At the PW91 level, N3Ta2W [P-6] shows a mean atomic volume of 11.4 Å^3/atom.

At the DFT-PBE level, Ga2LaO6Y [P-3m1] shows a mean atomic volume of 13.6 Å^3/atom.

According to DFT-PBE, O6Pb2TiZr [P4/mmm] has a bulk modulus of 165 GPa. In the lab, PbZr0.5Ti0.5O3 (alloy) shows a bulk modulus of 76 GPa (ceramic, sample possibly porous).

According to DFT-r2SCAN, Mn2Te3Zn [P-3m1] (-1% [0001] uniaxial strain) has a calculated band gap Eg of 0.00 eV.

According to DFT-PBE, a freestanding sheet of NiO has a workfunction of 4.92 eV.

According to DFT-PBE, GdIr2KS6 [P4/mmm] (at 1 GPa) has an a of 4.596 angstrom, a unit cell dimension c of 9.596 angstrom, a theoretical density of 6.333 g/cm^3, a ⟨dNN⟩ of 2.507 angstrom, a smallest first-neighbour distance of gadolinium of 2.963 angstrom and a maximum distance from Gd to its first-shell neighbors of 3.250 angstrom.

At the DFT-PBEsol level, GeN4Si2 [Pm] (biaxially strained by +1% in the (100) plane) (remark: doubtful) shows a strain energy per atom of 2.511 meV/atom.

According to PBE+U, Cs2CuF6Fe [P-3m1] has a total magnetic moment per atom of 0.50 μB per atom.

At the PBE+D3(BJ) level, ordered Mg0.5Zn0.5O [Cm] (+2.4% [010] uniaxial strain) shows a calculated band gap Eg of 1.89 eV. In the lab, Mg0.5Zn0.5O (alloy) shows a band gap of 4.5 eV (film).

At the PET-OMat-S (machine-learned potential) level, AgAuCl6Cs2 [Fm-3m] shows a mean atomic volume of 28.3 Å^3/atom. Experiment gives it a volume of 28.53 Å³/atom (diffraction).

At the MACE-MPA-0+D3(BJ) (machine-learned potential) level, N3Sc2Y [P-3m1] shows a bulk modulus of 189 GPa.

At the DFT-PBEsol level, Pt2MnGa [Fm-3m] (on the lattice of Co2MnGa) shows a lowest optical phonon frequency at Γ (imaginary shown as negative) of 144.1 cm-1.

According to DFT-PBE, Al2N4ScY [P4/mmm] has a calculated direct band gap of 0.435 eV.

According to MS2, Nb2Si4TiZr [Pmm2] (remark: doubtful) has a density of states N(E) averaged over approximately EF ± 0.2 eV of 0.515 states/eV per atom.

According to PET-OMat-S (machine-learned potential), AuCuNiSn [Pmm2] has a mean atomic volume of 15.7 Å^3/atom.

According to DFT-PBE, beta′-AuZn (biaxially strained by -2% in the (001) plane) has a lowest optical phonon frequency at Γ (imaginary shown as negative) of 127.0 cm-1.

According to DFT-r2SCAN, Cu2S2Sr [I4/mmm] (at the lattice parameters of BaCu2S2) has a C33 of 106.5 GPa, a C44 of 4.26 GPa and a Poisson's ratio (Voigt–Reuss–Hill average) of 0.372.

According to DFT-PBE, AlGa2InO6 [Cm] has a mean atomic volume of 11.6 Å^3/atom.

At the DFT-PBEsol level, GdPd3 [Pm-3m] (biaxially strained by +0.8% in the (110) plane) shows a total magnetic moment per atom of 1.78 μB per atom. As measured, unstrained GdPd3 (cubic AuCu3 type, Pm-3m) has a saturation moment per atom of 1.75 μB (1.8 K, isothermal magnetisation).

At the r2SCAN0 level, BaO6SnSrTi [Pmmm] shows a calculated direct band gap of 5.465 eV.

At the DFT-PBEsol level, Bi2KLiO6 [R3] shows a calculated direct band gap of 0.329 eV.

According to AM05, AlNbO4 [P-4m2] (remark: doubtful) has an effective mass of electrons of 0.69 m0.

At the DFT-PBEsol level, AsLi2O6Sb [R-3] (R-3 site ordering, fraction of unlike pairs = 100%) shows a mean atomic volume of 10.6 Å^3/atom.

According to PBE+D3(BJ), NbSeTe [P3m1] (+1.5% biaxial strain in the (0001) plane) has a mean atomic volume of 23.2 Å^3/atom.

According to optB88-vdW, GeMoSi5W2 [Cm] (+1.5% [001] uniaxial strain) has a mean atomic volume of 14.3 Å^3/atom.

According to DFT-PBEsol, PbSSeSn [Pmm2] ([010]–[100] shear strain: +3%) (remark: without LO-TO splitting) has a highest phonon wavenumber at q = 0 (without LO–TO splitting) of 139 cm-1.

At the revPBE level, Co3Ni2Ru5 [Cmmm] shows a total magnetic moment per atom of 0.39 μB per atom.

According to GFN1-xTB (tight binding), Chevrel-phase Mo6PbS8 has a mean atomic volume of 19.8 Å^3/atom. In the lab, Mo6PbS8 (R-3) shows a volume of 18.63 Å³/atom (diffraction).

According to PET-OMAD-S (machine-learned potential), AgBrInP [P2/m] has a bulk modulus of 61 GPa.

At the DFT-PBE level, wurtzite MgTe (biaxially strained by -1.5% in the (0001) plane) (remark: without LO-TO splitting) shows a highest phonon wavenumber at q = 0 (without LO–TO splitting) of 263 cm-1.

At the PET-OMat-S (machine-learned potential) level, As2O6Pb [P-31m] shows a mean atomic volume of 13.3 Å^3/atom.

At the HSEsol level, LaNbO4 [P-4m2] shows a calculated direct band gap of 3.235 eV. Experimentally, LaNbO4 (C2/c) has an optical gap of 4.35 eV (from a fit that allows for excitons, at an unstated temperature, by diffuse reflectance, on a powder).